{"formula": "B20 CoSi", "sg": "P213", "case": "(001) surface, 13.3 Å film", "xc": "PBE", "work function [eV]": 4.5, "experimental value": "CoSi (P213): work function = 4.87 eV (polycrystal)"}
{"formula": "cubic MgCa2Li", "sg": "Fm-3m", "case": "(110) surface plane, 8.4 Å film", "xc": "PBE", "specific surface energy [J/m²]": 0.5}
{"formula": "monoclinic NiPS3", "sg": "C2/m", "xc": "LDA", "maximum spin magnetic moment on a single atom [μ_B]": 0.907, "experimental value": "ordered moment = 1.05 μB (monoclinic layered honeycomb, for Ni, quoted from earlier experiment)"}
{"formula": "rhombohedral Ti3WC4", "sg": "R-3m", "case": "(11-20) surface plane, 7.7 Å film", "xc": "PBEsol", "work function [eV]": 3.8}
{"formula": "FeSi-type AlPt", "case": "(001) surface plane, 4.9 Å film", "xc": "r²SCAN", "density of states within about 0.2 eV of the Fermi energy [states/eV per atom]": 0.367}
{"formula": "Bi3SbTe6", "case": "sheet", "xc": "HSE06@PBE", "VBM depth below vacuum [eV]": 5.5}
{"formula": "rhombohedral CdPbSSe", "sg": "R3m", "case": "(11-20) surface plane, 6.1 Å film", "xc": "LDA", "electron affinity χ [eV]": 3.8}
{"formula": "orthorhombic Nb2Ti3N5", "sg": "Immm", "xc": "PBEsol", "density of states within about 0.2 eV of the Fermi energy [states/eV per atom]": 0.443}
{"formula": "rhombohedral GaInTe2", "sg": "R-3m", "xc": "PBE", "density of states within about 0.2 eV of the Fermi energy [states/eV per atom]": 0.450, "average Fermi velocity [10⁵ m/s]": 8.093}
{"formula": "monoclinic Na5Cl3I2", "sg": "C2/m", "case": "(100) surface plane, 18.4 Å film", "xc": "PBE", "VBM depth below vacuum [eV]": 6.6}
{"formula": "VSnS4", "sg": "P2/m", "case": "Al substituting for Sn, 1 in 4", "xc": "HSE06", "remark": "not the ground state", "M_tot per cell [μ_B]": 0.000, "maximum spin magnetic moment on a single atom [μ_B]": 1.061}
{"formula": "layered NbLiO2", "case": "F_O, 1 in 16", "xc": "SevenNet-0+D3(BJ) (machine-learned potential)", "substitutional energy [eV]": 0.5}
{"formula": "orthorhombic In2O3", "sg": "Pbcn", "case": "(100) surface plane, 11.9 Å film", "xc": "PET-OMat-S (machine-learned potential)", "specific surface energy [J/m²]": 1.0}
{"formula": "Zr3S4Se2", "case": "neutral Se vacancy in a sheet, 27-atom cell", "xc": "LDA", "work function [eV]": 5.4}
{"formula": "NbSSe", "case": "P_Se in a sheet, 25% P", "xc": "WC", "density of states within about 0.4 eV of the Fermi energy [states/eV per atom]": 0.750}
{"formula": "FeNaAs", "case": "(100)-oriented film, about 14 Å thick (on the ordered crystal's own axes), with Pb for the outermost As", "xc": "r2SCAN+rVV10", "remark": "doubtful: the cells may be in different spin or electronic states, so their differences needn't come from the stated change", "magnetic moment [μB/atom]": 1.0}
{"formula": "PbSi3C3Sn", "sg": "R3m", "xc": "r2SCAN+rVV10", "density of states within about 0.2 eV of the Fermi energy [states/eV per atom]": 0.188}
{"formula": "rhombohedral GeSi3", "sg": "R3m", "case": "(11-20) surface plane, 5.8 Å film, hydrogen-capped", "xc": "PW91", "VBM depth below vacuum [eV]": 4.9}
{"formula": "monoclinic GaInN2", "sg": "Cm", "case": "Fe_Ga (site 1 of 3), 1 in 9", "xc": "PBE", "M_tot per cell [μ_B]": 4.99, "maximum spin magnetic moment on a single atom [μ_B]": 3.393}
{"formula": "tetragonal zircon VBiO4", "sg": "I41/amd", "case": "(110) surface plane, 5.2 Å film", "xc": "PBEsol", "nearest-neighbor distance averaged over all atoms [Å]": 1.798, "distance between the top and bottom atomic planes of the slab [Å]": 4.468, "shortest interatomic distance d_min [Å]": 1.656}
{"formula": "trigonal Hg2SeTe", "sg": "P3m1", "case": "(11-20) surface plane, 6.9 Å film", "xc": "PBE", "theoretical direct band gap [eV]": 1.035}
{"formula": "InGa2PAs2", "sg": "P3m1", "case": "(11-20) surface, 6.1 Å film", "xc": "PBEsol", "VBM depth below vacuum [eV]": 5.1}
{"formula": "trigonal Ge3C", "sg": "P3m1", "xc": "GFN1-xTB (tight binding)", "density of states within about 0.4 eV of the Fermi energy [states/eV per atom]": 0.105}
{"formula": "wurtzite CdS", "sg": "P63mc", "case": "(11-20) surface plane, 6.2 Å film", "xc": "PBEsol+D3", "theoretical band-gap energy [eV]": 2.3, "experimental value": "bulk CdS (P63mc): band gap = 2.42 eV"}